Computed values

## Li2CdSiS2Se2 (space group C2, #5)
mTASK results
theoretical bandgap: 3.95 eV

## SrMg3PbN4 (space group P1, #1), ordered Cm structure with 36% unlike-atom pairs
PET-MAD-S 1.6+D3(BJ) (machine-learned potential) results
volume per atom: 14.6 Å³/atom

## Zr2S3 (space group C2/m, #12), -2.25% [100] uniaxial strain
LDA results
near-Fermi-level density of states (DOS, window half-width ≈ 0.2 eV): 0.468 states/eV per atom

## Sr2CaIrS6 (space group P21/c)
optB88-vdW results
volume per atom: 22.9 Å³/atom

## TiFe2Ga (space group Fm-3m), +0.75% biaxial strain in the (001) plane
MACE-MPA-0 (machine-learned potential) results
strain energy per atom: 1.066 meV/atom
direction-averaged in-plane stress σ_ip (positive for tension): 1.822 GPa

## W2Ir3Co3 (space group P-6m2)
PET-OMat-S (machine-learned potential) results
minimum optical phonon frequency ω_min at the Γ point (imaginary modes negative): 100.6 cm⁻¹

## CoNiPt2 (space group P-6m2, #187)
SevenNet-l3i5 (machine-learned potential) results
G_VRH: 66.49 GPa
Young's modulus E in the Hill approximation: 180.6 GPa
C11: 319.5 GPa
C12: 208.8 GPa
C13: 134.4 GPa
C33: 319.7 GPa

## wurtzite InN (space group P6_3mc, #186), sheared by +1.5% between the [11-20] and [1-100] axes
vdW-DF3-opt1 results
strain energy per atom: 0.556 meV/atom
stress in shear: 0.771 GPa

## GeO2 (space group I41/amd)
PBEsol results
conduction-band effective mass: 0.27 mₑ

## Hf3ZrN2Te2 (space group P3m1)
PBEsol results
remark: without LO-TO splitting
ω_max(Γ): 494 cm⁻¹

## RuPt2Ni2Al5 (space group P4mm)
WC results
near-Fermi-level density of states (DOS, window half-width ≈ 0.2 eV): 0.373 states/eV per atom

## anticotunnite Li2O, biaxially strained by -3% in the (100) plane
r2SCAN results
remark: doubtful
hole effective mass (harmonic mean over directions): 1.498 mₑ

## Sb2Te3 (space group Fdd2)
PET-OMat-S (machine-learned potential) results
remark: doubtful: it relaxed to a cell whose proportions differ from the given one's by over 8%; without LO-TO splitting
ω_max(Γ): 157 cm⁻¹
measured: Sb2Te3 (rhombohedral, R-3m): highest zone-centre phonon 165 cm⁻¹ (Raman spectroscopy)

## GeSiO4 (space group I4_1md, #109)
PBEsol results
remark: without LO-TO splitting
ω_max(Γ): 878 cm⁻¹

## 4H(b)-TaSe2, biaxially strained by +1.2% in the (10-10) plane
rev-vdW-DF2 results
volume per atom: 22.1 Å³/atom
measured: unstrained TaSe2 (P63/mmc): volume 21.75 Å³/atom (diffraction)

## K2AuGaF6 (space group C2/m, #12)
HSE12s results
conduction-band effective mass: 0.86 mₑ

## SrRuFeO6 (space group P-31c, #163)
B3LYP results
net magnetic moment μ: 0.67 Bohr magnetons per atom

## Bi6O8Te (space group R-3, #148)
r2SCAN results
remark: doubtful
hole effective mass (harmonic mean over directions): 1.342 mₑ

## Pt2GaS3 (space group Cm, #8)
r2SCAN results
mass per unit volume: 7.989 g/cm3
mean NN distance: 2.285 angstrom
cell parameter a: 6.499 angstrom
b: 11.23 angstrom
cell length c: 6.700 angstrom
angle between the a and c axes of the conventional cell: 109.1 degrees

## CaYSeS (space group P4mm, #99)
PBEsol results
C33: 187.8 GPa
C44: 32.82 GPa
VRH Poisson's ratio: 0.241
v_L (polycrystal): 5.577 km s⁻¹
v_t (polycrystal): 3.260 km s⁻¹
Debye characteristic temperature from elastic data: 381.8 K

## MnPb4 (space group Fmmm, #69)
PBEsol+SOC results
remark: not the ground state
near-Fermi-level density of states (DOS, window half-width ≈ 0.4 eV): 0.645 states/eV per atom
largest on-site spin moment: 3.281 Bohr magnetons
maximum magnitude of the site-projected orbital moment: 0.151 Bohr magnetons

## Cd5Zn2Se7 (space group R3m, #160), biaxially strained by +1.5% in the (0001) plane
Stillinger-Weber (force field) results
volume per atom: 26.7 Å³/atom

## SnTiSe4 (space group P-42c, #112), under 3 GPa
r2SCAN results
near-Fermi-level density of states (DOS, window half-width ≈ 0.4 eV): 0.172 states/eV per atom

## TaPd8 (space group I4/mmm, #139)
HSE06 results
E_f: -0.44 eV per atom

## BAl4P4As (space group R3m, #160)
PET-OMat-S (machine-learned potential) results
minimum optical phonon frequency ω_min at the Γ point (imaginary modes negative): 59.33 cm⁻¹

## Mg2Hg3Te5 (space group I-4m2)
AM05 results
theoretical bandgap: 0.30 eV

## ScMo2B6 (space group P6/mmm)
SevenNet-l3i5 (machine-learned potential) results
E_f: -0.58 eV per atom

## Ba4IrSe6 (space group R-3c, #167)
r2SCAN results
near-Fermi-level density of states (DOS, window half-width ≈ 0.4 eV): 0.667 states/eV per atom

## RuAgCo (space group Pmm2, #25)
PBEsol results
volume per atom: 13.6 Å³/atom

## Mg2Zn2CdSe4Te (space group Cm, #8), ordered R3m structure with 20% unlike-atom pairs
r2SCAN results
cell parameter a: 34.79 angstrom
b: 4.213 angstrom
cell length c: 7.286 angstrom
mass per unit volume: 4.585 g/cm3
mean NN distance: 2.538 angstrom

## InAlPSb (space group P21/m), +1% biaxial strain in the (001) plane
HSE06 results
theoretical bandgap: 0.00 eV

## CaCdV2O7 (space group C2, #5)
r2SCAN+D3(BJ)-ATM results
volume per atom: 14.2 Å³/atom